Calculated properties

| compound | symmetry | case | experiment | theory | remark | result |
|---|---|---|---|---|---|---|
| LaCuNCl | R3m | at 3 GPa | - | PBE | - | calculated band-gap energy 2.0 eV |
| In₂PAs | P4̄m2, tetragonal | - | - | r2SCAN+D3(BJ) | - | mean atomic volume 27 Å3/atom |
| cubic Sc2O3 | Ia-3 | - | - | PBE | doubtful | hole eff. mass (directional harmonic avg.) 1.660 m₀ |
| CdZn₄SSe₄ | Imm2, orthorhombic | - | - | revPBE+D3(BJ) | - | heat of formation -0.7 eV per atom |
| PtAu | R3̄m, rhombohedral | - | - | r2SCAN | - | unit-cell parameter a 2.831 angstrom; lattice constant c 14.12 angstrom; density ρ 19.93 g cm⁻³; nearest-neighbor distance averaged over all atoms 2.831 angstrom |
| InTeI | - | sheet, +3% uniaxial strain along a shortest lattice vector | - | RPBE | - | VBM depth below vacuum 6.1 eV |
| Al₃P₂As | P3m1, trigonal | biaxial ε∥ = +2.4%, (0001) plane | - | revPBE+D3(BJ) | - | calculated minimum direct energy gap 2.246 eV |
| AgInPI | R3m, rhombohedral | - | - | PBEsol | - | density ρ 6.633 g cm⁻³; nearest-neighbor distance averaged over all atoms 2.750 angstrom; unit-cell parameter a 4.011 angstrom; lattice constant c 20.51 angstrom; avg. NN distance at the Ag site (6 neighbors) 2.868 angstrom |
| Ta₂CN | P3m1, trigonal | biaxial ε∥ = -3%, (0001) plane | - | rev-vdW-DF2 | - | average DOS within approximately ±0.2 eV of the Fermi level 0.533 states/eV per atom; Fermi-surface average of vF 3.851 10⁵ m/s |
| CdZnSe₂ | P3m1, trigonal | - | - | PBE+D3(BJ) | - | lowest q = 0 optical phonon frequency ν_opt (minus sign if imaginary) 35.37 1/cm |
| Hf₂Ta₅N₇ | C2/m, monoclinic | - | - | PET-OMAD-S (machine-learned potential) | - | heat of formation -1.3 eV per atom |
| In₂GeSiO₇ | Cm, monoclinic | biaxial ε∥ = -0.75%, (001) plane | - | PBEsol | - | mean atomic volume 12 Å3/atom |
| MnPtNi₂ | Pmm2, orthorhombic | biaxial ε∥ = -1.6%, (010) plane | - | PBE | - | net spin moment 1.2 μB/atom |
| NbReCo₂P₂ | Pmn2₁, orthorhombic | - | - | PBE | - | mean atomic volume 12 Å3/atom |
| epsilon-indium(II) selenide | - | - | - | PBE+D3(BJ) | - | mean atomic volume 29 Å3/atom |
| Pb₃Zr₃In₂N₂ | P4̄m2, tetragonal | - | - | PET-MAD-S 1.6 (machine-learned potential) | - | lowest q = 0 optical phonon frequency ν_opt (minus sign if imaginary) -39.91 1/cm |
| ZrHf3O8 | P2/m | - | - | LDA | - | CBM effective mass 0.84 m₀ |
| Co₃Ir | Pmm2, orthorhombic | biaxial ε∥ = +2%, (001) plane | - | PBE | - | net spin moment 1.3 μB/atom |
| Ba₂InNbO₆ (barium indium niobate) | P4/mmm, tetragonal | - | - | r2SCAN | doubtful: it includes the strain energy of another functional's geometry | heat of formation -2.8 eV per atom |
| MnCoSi | F4̄3m, cubic | - | MnCoSi (Pnma): ordered moment = 2.2 μB (powder, for Mn, neutron diffraction) | PBEsol | - | average DOS within approximately ±0.2 eV of the Fermi level 0.777 states/eV per atom; Fermi-surface average of vF 3.222 10⁵ m/s; spin polarisation near the Fermi level -40.74 %; largest atomic spin magnetic moment 2.629 Bohr magnetons |
| rock-salt indium mononitride | Fm3̄m, cubic | in the ScN lattice | unstrained InN (P63mc): band gap = 0.7 eV (300 K, direct) | HSE06 | - | calculated band-gap energy 1.8 eV |
| wurtzite GaSb | P63mc | - | GaSb (F-43m): shear modulus = 34.2 GPa (isotropic average of measured elastic constants); GaSb (sphalerite, F-43m): Young's modulus = 76 GPa | PBE | doubtful | GH 27.33 GPa; Young's modulus E in the Hill approximation 68.15 GPa; c11 83.43 GPa; c12 31.66 GPa; c13 17.93 GPa; c33 101.5 GPa |
| GaAl₂N₃ | Cm, monoclinic | ordered Cm structure with 39% unlike-atom pairs | - | r2SCAN | - | heat of formation -1.3 eV per atom |
| 8H-carborundum | - | - | band gap = 2.8 eV (8-layer polytype, optical) | PBE | - | calculated band-gap energy 1.8 eV |
| PbTiCSn | Pmm2 | - | - | PBE+D3(BJ) | - | mean atomic volume 22 Å3/atom |
| Ge₄SSe₃ | Pm, monoclinic | at 2 GPa | GeS0.25Se0.75 (alloy, Pnma): band gap = 1.27 eV (nanostructure, diffuse reflectance) | B3LYP | - | calculated band-gap energy 1.5 eV |
| Ta₂NbMoC₄ | Cm, monoclinic | - | - | PET-OMAD-S (machine-learned potential) | without LO-TO splitting | highest phonon wavenumber at q = 0 (without LO–TO splitting) 713 1/cm |
| Al4AsSb2P | Pm | - | - | PBE | - | longitudinal wave speed cL in a polycrystal 5.346 km s⁻¹; speed of sound (shear waves, polycrystal) 3.064 km s⁻¹; Debye characteristic temperature from elastic data 341.9 K |
| Sr₂ZrNbO₆ | P4/mmm, tetragonal | at 2 GPa | - | LAK | - | average DOS within approximately ±0.2 eV of the Fermi level 0.239 states/eV per atom |
| Cd₃MgSn₂O₈ | Pm, monoclinic | biaxial ε∥ = -1%, (100) plane | - | PBEsol | - | unit-cell parameter a 5.536 angstrom; b-axis lattice constant 3.140 angstrom; lattice constant c 9.759 angstrom; density ρ 7.116 g cm⁻³; nearest-neighbor distance averaged over all atoms 2.118 angstrom; shortest Cd–neighbor distance in the first coordination shell 2.229 angstrom |
| ZrSn₃S₈ | - | sheet, -1.5% in-plane uniaxial strain perpendicular to the shortest lattice vector | - | PBE0@PBE | - | CBM depth below vacuum 5.2 eV |
| WC-type NbN | P-6m2 | - | - | r2SCAN+rVV10 | - | density of states at the Fermi level 0.084 states/eV per atom |